Calculated properties

[DFT (r2SCAN)] zinc-blende GaN, +1% biaxial strain in the (110) plane (remark: without LO-TO splitting): maximum zone-center phonon frequency (no LO-TO splitting) = 544 1/cm; vs observed: unstrained GaN (F-43m): highest zone-centre phonon 552 cm⁻¹
[hybrid DFT (HSE06)] NiAs-type CuSn (remark: without LO-TO splitting): maximum zone-center phonon frequency (no LO-TO splitting) = 225 1/cm
[DFT-PBEsol] Zr6Al2GaC3 (C2/m), -3% biaxial strain in the (001) plane (remark: without LO-TO splitting): maximum zone-center phonon frequency (no LO-TO splitting) = 631 1/cm
[DFT (r2SCAN)] tetragonal Ag3Ni2Rh (No. 123) (remark: without LO-TO splitting): maximum zone-center phonon frequency (no LO-TO splitting) = 228 1/cm
[DFT-PBEsol] orthorhombic LiSiSr2 (No. 38) (remark: without LO-TO splitting): maximum zone-center phonon frequency (no LO-TO splitting) = 416 1/cm
[PET-OMat-S (machine-learned potential)] orthorhombic AlB2GaSb4 (No. 25) (remark: without LO-TO splitting): maximum zone-center phonon frequency (no LO-TO splitting) = 499 1/cm
[DFT (r2SCAN)] kotulskite (PdTe), +1% biaxial strain in the (0001) plane, other dimensions held (remark: without LO-TO splitting): maximum zone-center phonon frequency (no LO-TO splitting) = 164 1/cm
[DFT-PBEsol] CaIn2SnO6 (R3), at 9 GPa (remark: without LO-TO splitting): maximum zone-center phonon frequency (no LO-TO splitting) = 642 1/cm
[hybrid DFT (HSE06)] Be2HgZnTe4 (Cm) (remark: without LO-TO splitting): maximum zone-center phonon frequency (no LO-TO splitting) = 466 1/cm
[DFT-PBEsol] hexagonal CW (No. 187), +6.75% shear strain between [0001] and [11-20] (remark: without LO-TO splitting): maximum zone-center phonon frequency (no LO-TO splitting) = 691 1/cm
[DFT-PBEsol] tetragonal Al5As4Sb (No. 82), -0.8% uniaxial strain along [001] (remark: without LO-TO splitting): maximum zone-center phonon frequency (no LO-TO splitting) = 349 1/cm
[MACE-MPA-0 (machine-learned potential)] rhombohedral Ag2O6TeZr (No. 146) (remark: without LO-TO splitting): maximum zone-center phonon frequency (no LO-TO splitting) = 612 1/cm
[PET-MAD-S 1.6+D3(BJ) (machine-learned potential)] orthorhombic In6PSb5 (No. 21) (remark: without LO-TO splitting): maximum zone-center phonon frequency (no LO-TO splitting) = 286 1/cm
[DFT-PBEsol] BaAu3Ga2 (P6/mmm), on the lattice of BaPd3Ga2 (remark: without LO-TO splitting): maximum zone-center phonon frequency (no LO-TO splitting) = 233 1/cm
[DFT-PBEsol] rock-salt PbSe (No. 225), +1.2% biaxial strain in the (110) plane (remark: without LO-TO splitting): maximum zone-center phonon frequency (no LO-TO splitting) = 54 1/cm; vs observed: unstrained PbSe (NaCl type, Fm-3m): zone-centre TO phonon 44 cm⁻¹ (77 K)
[PET-OMat-S (machine-learned potential)] tetragonal AgZn3Zr4 (No. 123) (remark: without LO-TO splitting): maximum zone-center phonon frequency (no LO-TO splitting) = 185 1/cm
[PET-OMAD-S (machine-learned potential)] Al2CO (I-42d) (remark: without LO-TO splitting): maximum zone-center phonon frequency (no LO-TO splitting) = 794 1/cm
[DFT (r2SCAN)] orthorhombic Pd5Ta (No. 65), +1.6% biaxial strain in the (010) plane (remark: without LO-TO splitting): maximum zone-center phonon frequency (no LO-TO splitting) = 209 1/cm
[PBEsol+D3(BJ)] trigonal BaHfO8Sb2 (No. 164) (remark: without LO-TO splitting): maximum zone-center phonon frequency (no LO-TO splitting) = 923 1/cm
[SevenNet-l3i5 (machine-learned potential)] monoclinic MgSe4V2 (No. 12) (remark: without LO-TO splitting): maximum zone-center phonon frequency (no LO-TO splitting) = 299 1/cm
[hybrid DFT (HSE06)] cubic CuNV3 (No. 221) (remark: without LO-TO splitting): maximum zone-center phonon frequency (no LO-TO splitting) = 788 1/cm
[hybrid DFT (HSE06)] RbK5P2 (P3m1), +0.75% biaxial strain in the (0001) plane (remark: without LO-TO splitting): maximum zone-center phonon frequency (no LO-TO splitting) = 174 1/cm
[DFT-PBEsol] zinc-blende SiGe (F-43m), +3.6% uniaxial strain along [001] (remark: without LO-TO splitting): maximum zone-center phonon frequency (no LO-TO splitting) = 404 1/cm; vs observed: Si0.5Ge0.5 (diamond-type random alloy, Fd-3m): highest zone-centre phonon 490 cm⁻¹ (film, 300 K, Raman scattering)
[SevenNet-0 (machine-learned potential)] tetragonal Au2InO4 (No. 88) (remark: without LO-TO splitting): maximum zone-center phonon frequency (no LO-TO splitting) = 525 1/cm